* BeThO₃ in Pm3̄m: r2SCANh theoretical least direct gap 4.04 eV, theoretical band gap with spin-orbit coupling 3.89 eV, density 10.00 g/cm³, energy above competing phases 397 meV/atom
* LiBa₄Ge₂ON₅ in P1: HSE theoretical least direct gap 3.07 eV
* RaCeN₂ in Cm: r2SCANh theoretical least direct gap 1.22 eV, density 8.45 g/cm³, energy above competing phases 37 meV/atom
* Ga₇GeAs₃S₄ in R3m: HSE theoretical least direct gap 0.99 eV
* Cu2MoO4 in R-3: r2SCAN+U theoretical least direct gap 2.11 eV, theoretical band gap with spin-orbit coupling 2.02 eV
* Cs₂AlOHF₅ in P2₁/c: HSE theoretical least direct gap 6.35 eV
* MgGe₂Si₂Se₂ in R3̄m: HSE06+D3 theoretical least direct gap 1.51 eV, density 4.25 g/cm³, energy above competing phases 27 meV/atom
* ScTeBr in Pmmn: HSE theoretical least direct gap 1.32 eV, theoretical band gap with spin-orbit coupling 1.10 eV
* RaBaCe₂As₄ in Imma: HSE theoretical least direct gap 0.94 eV
* La₃Mg₂Nb₃O₁₄ in P1: HSE theoretical least direct gap 4.69 eV
* GeSe2 in P42/nmc: HSE theoretical least direct gap 1.20 eV, theoretical band gap with spin-orbit coupling 1.07 eV [experiment: GeSe2 (P21/c): band gap = 2.5 eV (crystalline); GeSe2 (amorphous, glass): optical gap = 2.24 eV (approximate)]
* monoclinic zinc diarsenide: HSE theoretical least direct gap 0.92 eV [experiment: band gap = 1.05 eV (monoclinic, exciton optical spectroscopy)]
* Si₇P₉H₃ in P3: r²SCAN theoretical least direct gap 1.52 eV
* Rb₂SnTe₄ in Pnma: r²SCAN theoretical least direct gap 0.98 eV
* NaNi₂O₄ in Imma: r2SCAN+U theoretical least direct gap 0.65 eV
* CdZnSi2P4 in I-4: HSE theoretical least direct gap 2.12 eV, theoretical band gap with spin-orbit coupling 2.11 eV, density 3.69 g/cm³, energy above competing phases 11 meV/atom
* double perovskite Ca₂AlTaO₆: HSE theoretical least direct gap 5.97 eV
* Sn₅TeS₄ in Cmc2₁: HSE theoretical least direct gap 0.92 eV
* CuHgAlTe₃ in P222₁: HSE theoretical least direct gap 1.17 eV, density 6.20 g/cm³, energy above competing phases 13 meV/atom
* Ag₂InGaTe₂Se₂ in Pc: HSE theoretical least direct gap 1.27 eV
* RhIrSe₃ in R32: HSE theoretical least direct gap 1.00 eV
* barium iodate in C2: r2SCAN+rVV10 theoretical least direct gap 4.24 eV
* PrFeO₄ in Cmc2₁: HSE (remark: 4f levels left out) theoretical least direct gap 0.52 eV
* PbGeTe₂ in R3m: HSE theoretical least direct gap 1.13 eV